β-Ga2O3 (space group C2/m) | GFN1-xTB (tight binding) | volume 11.2 Å3/atom; vs experiment: volume = 10.44 Å³/atom (273 K, diffraction)
RbYS2 (space group #164) | PET-OMAD-S (machine-learned potential) | volume 26.7 Å3/atom; vs experiment: RbYS2 (R-3m): volume = 26.95 Å³/atom (302 K, diffraction)
Cd4Zn2Se2Te3S (space group #1) | r2SCAN | volume 28.9 Å3/atom
ordered GaP0.8Sb0.2 (space group #119) | PBEsol+D3(BJ) | volume 21.4 Å3/atom
magnesium orthostannate (space group #74) | HSE06 | volume 11.4 Å3/atom
SrTe2 (space group I4/mcm) | LDA | volume 32.2 Å3/atom
PdAlO2 (space group #166) | LDA | volume 10.0 Å3/atom
WAl5 (space group #155) | LDA | volume 14.9 Å3/atom
La4Pd3O8 (space group #139), biaxially strained by +1.6% in the (001) plane | MACE-MPA-0 (machine-learned potential) | volume 15.3 Å3/atom
Ag4HF3 (space group #221) | r2SCAN | volume 14.2 Å3/atom
SnTi2Te6 (space group #162) | r2SCAN+rVV10 | volume 29.3 Å3/atom
hexagonal cadmium(II) telluride, ε_[0001] = +1%, uniaxial | sX-LDA | volume 34.1 Å3/atom; vs experiment: unstrained CdTe (F-43m): volume = 34.01 Å³/atom (diffraction)
nickel trialuminide (space group #12), ε_[100] = +2%, uniaxial | HSE06 (remark: doubtful: it relaxed to a cell whose proportions differ from the given one's by over 8%) | volume 14.1 Å3/atom
TeSe2 (space group C2/m), -1.5% biaxial strain in the (100) plane | r2SCAN+D3(BJ) | volume 31.1 Å3/atom
Al4PAs2Sb (space group I-42m), +2% uniaxial strain along [100] | PET-OMat-S (machine-learned potential) | volume 24.5 Å3/atom
La2PtTe (space group #166) | PET-OMat-S (machine-learned potential) | volume 31.4 Å3/atom